{"formula": "SnSi3", "sg": "P-4m2", "xc": "MACE-MPA-0 (machine-learned potential)", "C44 [GPa]": 37.13, "VRH Poisson's ratio": 0.312, "Vickers hardness HV from an empirical formula [GPa]": 4.807, "polycrystalline P-wave velocity [km s⁻¹]": 5.760, "polycrystalline transverse sound velocity [km s⁻¹]": 3.010, "θD from the mean sound velocity [K]": 347.7}
{"formula": "Y₄BSeS₂", "sg": "Cmmm", "xc": "DFT-r2SCAN", "electronic DOS in a window of about ±0.4 eV centered on the Fermi energy [states/eV per atom]": 0.268}
{"formula": "ScP", "sg": "P6₃/mmc", "case": "starting prototype: wurtzite", "xc": "HSE12s", "electronic DOS in a window of about ±0.2 eV centered on the Fermi energy [states/eV per atom]": 0.028}
{"formula": "Zr2VNi4Si4", "sg": "Imm2", "xc": "DFT-HSE06", "net magnetization [μB per atom]": 0.10}
{"formula": "NaGaTe2", "sg": "P-4m2", "case": "+0.5% biaxial strain in the (001) plane", "xc": "PBE0", "absorption edge at α = 10 μm⁻¹ [eV]": 3.497, "optical reflectance for 589 nm light [%]": 19.18, "589 nm refractive index": 2.554, "extinction coefficient κ (λ = 589 nm)": 0.105, "193 nm refractive index": 2.479, "extinction coefficient κ (λ = 193 nm)": 1.620}
{"formula": "ordered Mg₀.₅Cd₀.₂₅Zn₀.₂₅O", "sg": "P3m1", "case": "-1.2% (0001) biaxial strain", "xc": "DFT-PBEsol", "electron band mass [mₑ]": 0.24}
{"formula": "C20H10F8O4", "sg": "P-1", "xc": "rVV10", "a-axis length [Å]": 4.622, "b [Å]": 5.512, "c-axis length [Å]": 17.84, "theoretical density [g/cc]": 1.768, "average nearest-neighbour interatomic distance [Å]": 1.235}
{"formula": "CoNiAl₂", "sg": "I4/mmm", "xc": "EAM (force field)", "lowest zone-center optical phonon frequency (negative if imaginary) [cm^-1]": 99.29}
{"formula": "Ca₂CrI₆", "sg": "P3̄1m", "case": "at 1 GPa", "xc": "r2SCAN+rVV10", "electronic DOS in a window of about ±0.2 eV centered on the Fermi energy [states/eV per atom]": 0.517, "spin polarisation near the Fermi level [%]": 100, "largest atomic spin magnetic moment [Bohr magnetons]": 3.858}
{"formula": "Pt₄Mg₃Al", "sg": "I4/mmm", "xc": "DFT-HSE06", "bulk modulus B [GPa]": 150}
{"formula": "Y₃SiC", "sg": "Pm3̄m", "xc": "PET-OMat-S (machine-learned potential)", "bulk modulus B [GPa]": 84}
{"formula": "Cu₃AuSn₆", "sg": "R3̄m", "case": "-3% axial strain along [0001] at fixed cross-section", "xc": "PET-MAD-S 1.6 (machine-learned potential)", "strain energy [meV/atom]": 7.220, "uniaxial stress (+ tensile, − compressive) [GPa]": -3.614}
{"formula": "Mg₃CdPbSeTe₄", "sg": "Cm", "xc": "GAM", "lowest zone-center optical phonon frequency (negative if imaginary) [cm^-1]": 27.97, "average high-frequency dielectric constant": 6.539, "static refractive index n(0) averaged over directions": 2.557}
{"formula": "TlZnI₃", "sg": "C2/m", "xc": "AK13", "extinction coefficient κ (λ = 193 nm)": 1.566, "static refractive index n(0) averaged over directions": 2.003}
{"formula": "C5H10N10O2", "sg": "P-1", "case": "at 0.5 GPa", "xc": "DD-RSH-CAM", "calculated lowest direct band-gap energy E_dir [eV]": 7.132}
{"formula": "C20H14N2", "sg": "P-1", "xc": "vdW-DF2", "remark": "doubtful", "reciprocal of the direction-averaged inverse hole effective mass [mₑ]": 3.246}
{"formula": "Hg₂ZnTe₃", "sg": "P3̄m1", "xc": "DFT (LDA)", "remark": "doubtful", "electronic DOS in a window of about ±0.2 eV centered on the Fermi energy [states/eV per atom]": 0.482}
{"formula": "Ti₂Ag", "sg": "I4/mmm", "case": "uniaxially strained by -0.75% along [100]", "xc": "MN12-L", "electronic DOS in a window of about ±0.2 eV centered on the Fermi energy [states/eV per atom]": 0.631, "⟨vF⟩ [10⁵ m/s]": 3.553}
{"formula": "ScTaCo₄Ga₂", "sg": "P6̄m2", "xc": "MACE-MPA-0 (machine-learned potential)", "C44 [GPa]": 59.44, "VRH Poisson's ratio": 0.326, "polycrystalline P-wave velocity [km s⁻¹]": 5.112, "polycrystalline transverse sound velocity [km s⁻¹]": 2.598, "θD from the mean sound velocity [K]": 359.5}
{"formula": "La₂Cu₂Au₃", "sg": "C2/m", "xc": "vdW-DF2", "electronic DOS in a window of about ±0.2 eV centered on the Fermi energy [states/eV per atom]": 0.616}
{"formula": "SiC", "sg": "P4̄m2", "case": "-0.5% (001) biaxial strain", "xc": "DFT-r2SCAN", "average volume per atom [Å³/atom]": 10.5, "measured": "unstrained SiC (R3m): volume = 10.33 Å³/atom (diffraction)"}
{"formula": "C3Si", "sg": "Pmma", "case": "+4.5% biaxial strain in the (001) plane", "xc": "DFT-PBEsol", "strain energy [meV/atom]": 56.21, "mean biaxial stress (tension positive) [GPa]": 23.45}
{"formula": "Ta₂W₂Co", "sg": "I4/mmm", "xc": "r2SCAN+SOC", "remark": "not the ground state", "electronic DOS in a window of about ±0.2 eV centered on the Fermi energy [states/eV per atom]": 0.483, "largest atomic spin magnetic moment [Bohr magnetons]": 1.674, "maximum magnitude of the site-projected orbital moment [Bohr magnetons]": 0.103}
{"formula": "Hf₄FeCuP₂", "sg": "Pm", "case": "uniaxially strained by +3% along [001]", "xc": "PBEsol+DMFT", "calculated bandgap [eV]": 0.00}